First-principles data

| compound | space group | system | theory | remark | result | experiment |
|---|---|---|---|---|---|---|
| Li$_{2}$CaMgCl$_{6}$ | R3 | calcium-site zinc, 1 of 4 replaced | AM05 | - | theoretical width of the largest electronic gap close to E$_{F}$ 4.431 eV; theoretical ε(lowest unoccupied) − ε(highest occupied) 4.431 eV | - |
| spinel ZnGa2O4 | Fd-3m | Rh substituting for Zn, 12.5% Rh | DFT-LDA | - | net magnetic moment of the simulation cell (spin only) 3 μB; max. atomic spin moment m$_{s}$ 2.117 μB | - |
| Sr$_{2}$ZrMnO$_{6}$ | Fm$\bar{3}$m | oxygen-site sulfur, 1 of 24 replaced | r2SCAN0 | not the ground state | theoretical width of the largest electronic gap close to E$_{F}$ 3.500 eV; theoretical ε(lowest unoccupied) − ε(highest occupied) 3.500 eV; net magnetic moment of the simulation cell (spin only) 12 μB; max. atomic spin moment m$_{s}$ 2.740 μB | - |
| Ba2Nb2O7 | Cmc21 | - | HSE06 hybrid DFT | - | theoretical width of the largest electronic gap close to E$_{F}$ 4.437 eV; theoretical ε(lowest unoccupied) − ε(highest occupied) 4.437 eV | - |
| In$_{2}$SeS | Pmn2$_{1}$ | (110) face, d$_{slab}$ = 7.6 Å | revTPSS | doubtful: it includes the strain energy of another functional's geometry | surface energy σ 0.41 J/m² | - |
| Ga3AlBAs5 | Cm | Si substituting for Ga (site 2 of 3), 1 in 15 | r2SCAN+rVV10 | doubtful: it includes the strain energy of another functional's geometry | energy of substitution 1.50 eV | - |
| Sc2V2AsP3O16 | Cm | - | PET-OMat-S (machine-learned potential) | - | bulk modulus B 91 GPa | - |
| CaV$_{2}$O$_{5}$ | P2$_{1}$/m | - | r2SCAN meta-GGA | - | max. atomic spin moment m$_{s}$ 0.768 μB | - |
| CoAsS | Pmn2$_{1}$ | (010) face, d$_{slab}$ = 18.1 Å | r2SCAN+SOC | doubtful: it includes the strain energy of another functional's geometry | surface energy σ 1.87 J/m² | - |
| SrAl$_{4}$O$_{7}$ | C2/c | oxygen-site phosphorus (site 4 of 4), 1 of 14 replaced | r2SCAN meta-GGA | doubtful | theoretical width of the largest electronic gap close to E$_{F}$ 1.530 eV | SrAl4O7 (C2/c): optical gap 5.11 eV (powder, doped with 15% Dy3+, combustion synthesis, UV absorption) |
| MgBeZn2Te4 | P3m1 | - | DFT (PBEsol) | - | bulk modulus B 47 GPa | - |
| Sn$_{3}$Ge$_{12}$Si | P3m1 | neutral tin vacancy defect (site 3 of 3), 48-atom cell, chemical potentials of the pure elements | vdW-DF-cx | doubtful: it includes the strain energy of another functional's geometry | ΔE$_{f}$ 1.19 eV | - |
| D0c Pt$_{3}$Al | - | aluminum-site manganese, 1 of 8 replaced | r2SCAN meta-GGA | - | energy of substitution 1.31 eV | - |
| HgF2 | Fm-3m | (110) surface, 21.5 Å film | HSE06 hybrid DFT | - | VBM depth below vacuum 8.44 eV | - |
| PtSe$_{2}$Br$_{2}$ | C2/m | two-dimensional (2D) nanosheet, 1 ML | optB88-vdW | - | VBM depth below vacuum 6.14 eV | - |
| FrLuS2 | - | (11-20) film, about 8 Å thick (on the ordered crystal's own axes), with K for the outermost Fr | DFT (PBEsol) | - | ⟨d$_{NN}$⟩ 2.762 Å; height difference Δz between the highest and lowest atoms 6.143 Å; shortest interatomic distance between a substituted site and the remainder of the film 3.475 Å | - |
| delafossite ScCuO$_{2}$ | R$\bar{3}$m | scandium-site cadmium, 1 of 13 replaced | DFT (PBEsol) | - | net magnetic moment of the simulation cell (spin only) 1 μB; max. atomic spin moment m$_{s}$ 0.084 μB | - |
| InGaN$_{2}$ | Pm | - | GW (G₀W₀@r2SCAN) | - | theoretical width of the largest electronic gap close to E$_{F}$ 0.936 eV; theoretical ε(lowest unoccupied) − ε(highest occupied) 0.936 eV | In0.5Ga0.5N (alloy, wurtzite, P63mc): band gap 1.75 eV (film, 295 K, optical absorption) |
| SnO | Pca21 | Cu substituting for Sn, 1 in 16 | HSE06 hybrid DFT | - | theoretical ε(lowest unoccupied) − ε(highest occupied) 1.547 eV; net magnetic moment of the simulation cell (spin only) 1 μB; max. atomic spin moment m$_{s}$ 0.710 μB | - |
| Li$_{2}$NbF$_{6}$ | P$\bar{3}$1m | (10$\bar{1}$1) face, d$_{slab}$ = 12.5 Å | SOGGA | - | near-Fermi-level density of states (DOS, window half-width ≈ 0.2 eV) 1.315 states/eV per atom | - |
| Zr$_{4}$NbN$_{5}$ | R$\bar{3}$m | neutral carbon interstitial, supercell size: 30 atoms | DFT (PBEsol) | - | near-Fermi-level density of states (DOS, window half-width ≈ 0.4 eV) 0.306 states/eV per atom | - |
| LaGaSe$_{2}$ | Cmcm | - | DFT (PBEsol) | - | mean atomic volume 26.7 Å3/atom | - |
| RhPt | - | (10$\bar{1}$1)-oriented film, around 9 Å thick, {533} surface in the parent cubic setting, substitutional Ag on the outermost Pt sites | r2SCAN meta-GGA | - | theoretical electronic band gap 0.00 eV | - |
| Ti$_{3}$MoCo$_{2}$ | P4/mmm | - | MACE-MPA-0 (machine-learned potential) | - | mean atomic volume 14.1 Å3/atom | - |
| Cu2CrGaO4 | C2/m | Ni substituting for Cu, 1 in 8 | r2SCAN meta-GGA | - | energy of substitution 0.55 eV | - |
| IrPt$_{3}$B$_{8}$ | Fmm2 | - | DFT (PBEsol) | - | near-Fermi-level density of states (DOS, window half-width ≈ 0.4 eV) 0.321 states/eV per atom | - |
| Sc$_{2}$Rh$_{4}$Cu$_{2}$B | I4/mmm | boron-site carbon, 1 of 4 replaced | HSE06 hybrid DFT | - | energy of substitution 1.26 eV | - |
| CaHfIr | P4/nmm | (100) face, d$_{slab}$ = 9.0 Å | vdW-DF-C09 | doubtful: it includes the strain energy of another functional's geometry | surface energy σ 1.60 J/m² | - |
| ZnAl$_{2}$Te$_{4}$ | I$\bar{4}$ | aluminum-site mercury (site 2 of 2), 1 of 10 replaced | r2SCAN meta-GGA | - | energy of substitution 1.84 eV | - |
| BaZn2Sb2 | P4/nmm | - | PET-OMat-S (machine-learned potential) | - | shear modulus (VRH average) 13.39 GPa; E$_{Hill}$ 36.44 GPa; C11 59.67 GPa; C12 42.67 GPa; C13 30.10 GPa; C33 66.92 GPa | - |
| Hg$_{3}$SSe$_{2}$ | Cc | (010) face, d$_{slab}$ = 6.4 Å | DFT-LDA | doubtful: it includes the strain energy of another functional's geometry | surface energy σ 0.35 J/m² | - |
| Hg$_{2}$ZnSe$_{3}$ | P3m1 | selenium-site phosphorus (next to 4 Hg), 1 of 12 replaced | PET-MAD-S 1.6+D3(BJ) (machine-learned potential) | - | energy of substitution 1.07 eV | - |